[HISS] orthorhombic YRhPt (Imma), neutral antisite Rh on the Pt sublattice (Rh(Pt)), 36-atom cell: mean density of states in a window of roughly ±0.4 eV centred on E_F = 0.591 states/eV per atom
[DFT-r2SCAN] tetragonal BaMn2PAs (I4mm), substitutional Ga impurity at the Mn site (Ga(Mn)), 1 in 10: spin polarization near the Fermi level = -30.39 %, net magnetic moment of the simulation cell (spin only) = 40.76 μ_B, largest single-site spin moment (m_max) = 4.164 μ_B
[optB86b-vdW] Ti2In5, (100)-oriented slab, about 10 Å thick, with Cd for the outermost In: spin polarization near the Fermi level = 12.62 %, largest single-site spin moment (m_max) = 0.975 μ_B
[HISS] magnesium metagermanate, (110)-oriented slab, about 8 Å thick: IP = 8.10 eV
[DFT-HSE06] rhombohedral calcium nitride (R-3c): theoretical smallest valence-to-conduction band gap at the same k-point = 1.835 eV; vs expt.: Ca3N2 (α, anti-bixbyite, Ia-3): band gap 1.55 eV
[DFT-r2SCAN] trigonal VHfTaC3 (P3m1), neutral vacancy on the vanadium sublattice (v(V)) (site 1 of 2), 48-atom cell: mean density of states in a window of roughly ±0.4 eV centred on E_F = 0.307 states/eV per atom
[AM05+U] gamma-nickel orthosilicate: largest single-site spin moment (m_max) = 1.770 μ_B; vs expt.: Ni2SiO4 (Pnma): ordered moment 2.03 μB (for Ni, 2 K, neutron powder diffraction)
[DFT-PBEsol] Ru4Bi7Pb (Cm): incompressibility = 102 GPa
[DD-RSH-CAM] wurtzite-derived zinc silicon nitride, substitutional In impurity at the Si site (In(Si)), 1 in 8: theoretical largest gap near E_F = 3.519 eV, theoretical highest occupied to lowest unoccupied eigenvalue gap = 0.925 eV, net magnetic moment of the simulation cell (spin only) = 1 μ_B, largest single-site spin moment (m_max) = 0.379 μ_B
[DFT-r2SCAN] MAX-phase Ti2GaN, substitutional Sb impurity at the Ga site (Sb(Ga)), 1 in 8: substitution energy = 0.63 eV
[PET-OMat-S (machine-learned potential)] triclinic Ga5AlSb4As2 (P1): atomic volume = 27.9 Å³ per atom
[MACE-MPA-0 (machine-learned potential)] tetragonal MoMnNi14 (P4/mmm), substitutional Cu impurity at the Ni site (Cu(Ni)) (site 1 of 5), 1 in 28: substitution energy = -0.05 eV